When the Al$_6$YLa (11$\bar{2}$0) surface in P$\bar{6}$m2 (t$_{film}$ = 16.1 Å) is calculated with GGA-PBE (remark: doubtful: it includes the strain energy of another functional's geometry), the surface energy σ is 1.2 J/m².
When a free-standing 2D crystal of ordered Sb$_2$Se$_{1.5}$Te$_{1.5}$ in Cm (layer number N = 1) is calculated with HSE06@PBE, the calculated bandgap is 1.1 eV. Measurements on bulk Sb2Se1.5Te1.5 (alloy) find an optical gap of 0.09 eV (optical properties).
When a sheet of CeOS in P3m1 (1 layer) is calculated with PBE+D3(BJ) (remark: doubtful), the WF is 6.1 eV.
When the (010) surface of TiSi in Cmmm (12.4 Å film) is calculated with GGA-PBE (remark: doubtful: it includes the strain energy of another functional's geometry), the surface energy σ is 1.1 J/m².
We ran GGA-PBEsol on the (10$\bar{1}$0) facet of manganese selenide (MnSe) in P6$_3$/mmc (t$_{film}$ = 9.8 Å) (remark: not the ground state) and found that its DOS near E$_F$ (about ±0.2 eV) is 0.585 states/eV per atom, its spin polarization near the Fermi level is 11.63 % and its largest local magnetic moment (spin contribution) is 3.734 Bohr magnetons.
When In$_2$CTe in R3m is calculated with PET-OMat-S (machine-learned potential) (remark: without LO-TO splitting), the highest optical phonon frequency at Γ is 473 cm^-1.
When ordered Ga$_{0.5}$Al$_{0.125}$In$_{0.375}$Sb in R3m is calculated with LDA, the volume per atom is 30 Å³ per atom.
We ran GGA-PBEsol on Zr4Sc2GaTe2 in Amm2 and found that its volume per atom is 21 Å³ per atom.
We ran GGA-PBE on ordered Sr$_{0.5}$Ca$_{0.5}$ZrNb$_2$O$_8$ in C2 and found that its effective mass of electrons is 1.22 m0.
We ran GGA-PBE on Ge4Si in Imm2 and found that its calculated widest gap in the density of states around E$_F$ is 0.415 eV and its calculated highest occupied to lowest unoccupied eigenvalue gap is 0.415 eV. As measured, Ge0.8Si0.2 (alloy, Fd-3m) has a band gap of 0.86 eV (single crystal).
We ran GGA-PBEsol on Bi$_3$Pt$_2$P in P2$_1$ and found that its volume per atom is 23 Å³ per atom.
When the FeTiSb (110) surface in F$\bar{4}$3m (t$_{film}$ = 8.3 Å) is calculated with BLYP, the net magnetization is 0.3 μ_B/atom.
We ran r²SCAN on the ScLa$_3$Ge$_3$ (11$\bar{2}$0) surface in P$\bar{6}$m2 (t$_{film}$ = 9.4 Å) (remark: doubtful: the gap is so narrow that the bands may be crossed or inverted) and found that its calculated bandgap is 0.1 eV.
When Al$_3$Tl$_3$Se$_5$Te in Cm is calculated with revPBE+D3(BJ), the hole effective mass m$_h$* harmonically averaged over directions is 0.259 m0.
We ran r²SCAN+rVV10 on a neutral Mg-on-Cd antisite in MgCdSSe in P3m1 (36-atom cell, from the pure elements) (remark: doubtful: it includes the strain energy of another functional's geometry) and found that its energy of formation is -1.6 eV.
When the InKTe$_2$ (101) surface in I4/mcm (t$_{film}$ = 11.4 Å) is calculated with rSCAN, the electron affinity is 3.5 eV.
When WZrHfN$_3$ in Imm2 is calculated with PET-OMat-S (machine-learned potential), the lowest optical phonon frequency at Γ (imaginary shown as negative) is -76.53 cm^-1.
When the HfNb$_2$O$_6$ (001) surface in P4$_2$/mnm (t$_{film}$ = 9.0 Å) is calculated with GGA-PBEsol (remark: doubtful: the cells may differ in a second way, such as a distortion that only some of them made, so their differences needn't come from the stated change), the valence band maximum below the vacuum level is 4.5 eV.
We ran GGA-PBEsol on the α′-FeCo (110) surface (t$_{film}$ = 4.0 Å) and found that its average nearest-neighbor distance is 2.348 angstrom, its extent of the slab's atomic coordinates along the surface normal is 2.000 angstrom and its shortest interatomic distance is 2.348 angstrom.
We ran GGA-PBEsol on potassium hexafluoronickelate(IV) (K$_2$NiF$_6$) in Fm$\bar{3}$m and found that its E$_{form}$ is -2.2 eV/atom. Experimentally, K2NiF6 (Fm-3m) has a formation enthalpy of -1963 kJ/mol (at 298 K, by solution calorimetry).
When the (11$\bar{2}$0) facet of zinc silicon nitride (ZnSiN$_2$) in R3m (t$_{film}$ = 6.1 Å) is calculated with LDA, the valence band maximum below the vacuum level is 5.9 eV.
We ran PW91 on the Cu$_3$In$_2$ScO$_6$ (010) surface in C2/m (t$_{film}$ = 4.9 Å) (remark: doubtful: it includes the strain energy of another functional's geometry) and found that its surface energy σ is 1.0 J/m².
When wurtzite AlN in P63mc is calculated with PET-MAD-S 1.6 (machine-learned potential), the E$_{form}$ is -1.6 eV/atom. Experimentally, it has a formation enthalpy of -318 kJ/mol (hexagonal, 298.15 K).
When the (11-20) surface of Rb2PdC2 in P-3m1 (10.9 Å film) is calculated with GGA-PBE, the surface energy σ is 0.3 J/m².
We ran PBE+D3(BJ) on a free-standing 2D crystal of 4H-tin disulfide in P6$_3$mc (3-layer) (remark: doubtful) and found that its valence band maximum below the vacuum level is 6.7 eV. Experimentally, SnS2 (P-3m1) has an ionisation energy of 6.44 eV (single crystal, 300 K, slight surface contamination, possible band bending, XPS).
When a free-standing 2D crystal of Janus SnSSe in P3m1 (3-layer) is calculated with PBE+D3, the calculated bandgap is 0.7 eV. Experiment gives SnSSe (alloy, P-3m1) a band gap of 1.59 eV (nanostructure, diffuse reflectance).
When the (001) surface of MnP-type NiSi in Pnma (8.5 Å film) is calculated with SevenNet-l3i5 (machine-learned potential), the surface energy σ is 1.6 J/m².
When a free-standing 2D crystal of 3R-niobium diselenide in R3m (3-layer) is calculated with MS2, the DOS near E$_F$ (about ±0.2 eV) is 0.846 states/eV per atom.
We ran GGA-PBEsol on GaLiSSe in Pmn2$_1$ and found that its E$_{form}$ is -0.9 eV/atom.
We ran GGA-PBEsol on InMo$_3$Se$_3$ in P6$_3$/m and found that its unit-cell parameter a is 8.747 angstrom, its cell parameter along the c axis is 4.475 angstrom, its density ρ is 7.163 g/cm^3, its average nearest-neighbor distance is 2.692 angstrom and its shortest interatomic distance is 2.590 angstrom. Experimentally, it has a = 8.851 Å.
When AlSc$_5$N$_6$ in P31m is calculated with GGA-PBEsol, the unit-cell parameter a is 6.277 angstrom, the cell parameter along the c axis is 4.434 angstrom, the density ρ is 3.685 g/cm^3, the average nearest-neighbor distance is 2.051 angstrom and the shortest interatomic distance is 1.973 angstrom.
When the SnMo$_3$ (0001) surface in P6$_3$/mmc (t$_{film}$ = 7.0 Å) is calculated with GGA-PBEsol, the average nearest-neighbor distance is 2.643 angstrom, the extent of the slab's atomic coordinates along the surface normal is 5.204 angstrom and the shortest interatomic distance is 2.486 angstrom.